HSE06 hybrid DFT predicts that C4N2H12Cl [No. 14] has a computed band gap of 6.59 eV.
optB88-vdW predicts that the (100) surface of Ba2Mg6In [C2/m] (10.6 Å film) (remark: doubtful: it includes the strain energy of another functional's geometry) has a surface energy σ of 0.52 J/m².
vdW-DF3-opt2 predicts that a neutral Sr-on-Ba antisite in BaSr2Ca4 [P3m1] (28-atom cell) has a D(E) averaged from about 0.4 eV below to about 0.4 eV above EF of 1.459 states/eV per atom.
HSE06 hybrid DFT gives Na replacing Mg (site 1 of 2) in CsMgH3 [No. 166] (8.33% Na doping) a largest local magnetic moment (spin contribution) of 0.053 μB.
GAM predicts that an atomically thin sheet of MnPSe4 [No. 12] (2 layers thick) has a magnetic moment per atom of 0.41 μB/atom.
DFT-LDA predicts that the (010) surface of CrGa2Sb2 [No. 72] (slab thickness = 5.8 Å) has a D(E) averaged from about 0.2 eV below to about 0.2 eV above EF of 0.213 states/eV per atom and a largest local magnetic moment (spin contribution) of 2.055 μB.
r2SCAN+D3(BJ)-ATM+SOC gives the (110) surface of HfPdAgAl [No. 216] (slab thickness = 11.4 Å) an electron work function of 4.20 eV.
r2SCAN+SOC gives NbPt2 [No. 71] a D(E) averaged from about 0.2 eV below to about 0.2 eV above EF of 0.536 states/eV per atom and a ⟨vF⟩ of 6.051 10⁵ m/s.
r2SCAN meta-GGA predicts that L12 TaCo3 [Pm-3m] has a D(E) averaged from about 0.4 eV below to about 0.4 eV above EF of 0.934 states/eV per atom.
DFT-LDA predicts that VMo2 [No. 139] has a D(E) averaged from about 0.2 eV below to about 0.2 eV above EF of 0.517 states/eV per atom and a ⟨vF⟩ of 6.911 10⁵ m/s.
rMS-RPBEl predicts that the (11-20) surface of InSnSb [No. 156] (slab thickness = 8.6 Å) (remark: doubtful) has a D(E) averaged from about 0.2 eV below to about 0.2 eV above EF of 0.329 states/eV per atom.
MACE-MPA-0 (machine-learned potential) gives Zn substituting for Ga in Zr4GaGe7 [C2] (1 in 4) a substitution energy E_sub of 0.38 eV.
OFR2 predicts that Mg7Au [No. 225] (remark: doubtful) has a D(E) averaged from about 0.4 eV below to about 0.4 eV above EF of 0.481 states/eV per atom.
PET-OMat-S (machine-learned potential) gives the (101) surface of MoRh3Zn2 [No. 123] (slab thickness = 8.2 Å) a surface energy σ of 2.00 J/m².
In the lab, undoped MgTe (β, wurtzite, P63mc) shows a band gap of 3.49 eV (direct). mBJ predicts that In replacing Mg in wurtzite MgTe [No. 186] (1-in-18 replacement) has a computed largest energy gap near the Fermi level of 1.903 eV and a computed energy of the lowest unoccupied state relative to the highest occupied state of 0.107 eV.
As measured, BaTiO3 (R3m) has a volume of 12.84 Å³/atom (diffraction). r2SCAN meta-GGA predicts that BaTiO3 [No. 11] has an average volume per atom of 19.2 Å^3/atom.
vdW-DF2 predicts that the (100) surface of SrAu2SnS4 [No. 23] (slab thickness = 12.9 Å) (remark: doubtful: it includes the strain energy of another functional's geometry) has a surface energy σ of 0.42 J/m².
HSE06 hybrid DFT predicts that a neutral In-on-Hf antisite defect in HfMn4In [No. 216] (cell size N_atoms = 24) (remark: doubtful) has a total magnetic moment per cell of 54.39 μB.
DFT (PBEsol) predicts that YLuS3 [No. 63] has a computed band gap of 0.55 eV.
HSE06+D3(BJ) gives LuHCl [R-3m] (remark: doubtful: it includes the strain energy of another functional's geometry) a formation enthalpy of -1.58 eV atom⁻¹.
SG4 predicts that the (11-20) surface of ZrHgS2 [No. 166] (slab thickness = 5.4 Å) has an E_vac − E_VBM of 5.00 eV.
DFT (PBEsol) gives neutral He at an interstitial site in Na3InP2O8 [No. 12] (42-atom cell, μi = μi(pure element)) a ΔEf of 0.60 eV.
DFT (PBEsol) gives a (11-20) slab of KZnP (≈8 Å thick, K → Cs substitution at the outermost K sites) an E_vac − E_VBM of 3.04 eV.
HSEsol gives the (110) surface of RuPdGa2 [No. 123] (slab thickness = 8.6 Å) a computed band gap of 0.00 eV.
rVV10 predicts that the neutral F vacancy (next to 1 Au) in CuAuF5 [No. 15] (cell size N_atoms = 28) has a computed energy of the lowest unoccupied state relative to the highest occupied state of 0.122 eV.
r2SCAN meta-GGA predicts that the neutral P vacancy (site 5 of 7) in In2Ga4BP7 [No. 8] (cell size N_atoms = 28) has an average outward movement of the atoms coordinating the defect site of 0.029 angstrom and a maximum host-atom displacement Δr_max of 0.653 angstrom.
MACE-MPA-0 (machine-learned potential) predicts that the neutral Pt vacancy in Co2Pt [No. 62] (supercell of 24 atoms, under cobalt-rich conditions) has a ΔEf of 1.88 eV.
DFT (PBEsol) gives Zn substituting for Al in InGa2AlP4 [I-4] (1 in 5) a substitution energy E_sub of 1.33 eV.
MACE-MPA-0 (machine-learned potential) predicts that Ti3Mo2 [No. 166] has a lowest zone-center optical phonon frequency (negative if imaginary) of 167.6 cm⁻¹.
r2SCAN+D3(BJ) gives NbS2F2 [No. 2] an average volume per atom of 16.6 Å^3/atom.
rVV10 gives a neutral In interstitial in In6Ga2Se7S [P3m1] (48-atom cell, from the pure elements) a ΔEf of 1.08 eV.
r2SCAN meta-GGA gives the (010) surface of In2PSb [No. 11] (slab thickness = 11.0 Å) a surface energy σ of 0.40 J/m².